Calculated properties

## LiRh (P-6m2)
PBEsol results
volume per atom: 12.9 Å³/atom

## alpha-ZrNI (Pmmn)
r2SCAN+rVV10 results
volume per atom: 24.3 Å³/atom

## Ba2O(SO4) (I4/mcm)
r2SCAN results
volume per atom: 18.8 Å³/atom

## Cs2CoSiO4 (Cmc21)
r2SCAN+U results
volume per atom: 18.6 Å³/atom
experimental value: volume 18.46 Å³/atom (diffraction)

## Li3HgN (Pm-3m)
r2SCAN results
volume per atom: 13.2 Å³/atom

## Mg2SiO4 (Cmc21)
r2SCAN results
volume per atom: 8.7 Å³/atom
experimental value: Mg2SiO4 (Pnma): volume 10.37 Å³/atom (295 K, diffraction)

## Zr2Ni2Be15 (R-3m)
r2SCAN results
volume per atom: 9.7 Å³/atom

## HfTi3O8 (P2/c)
r2SCAN+U results
volume per atom: 10.8 Å³/atom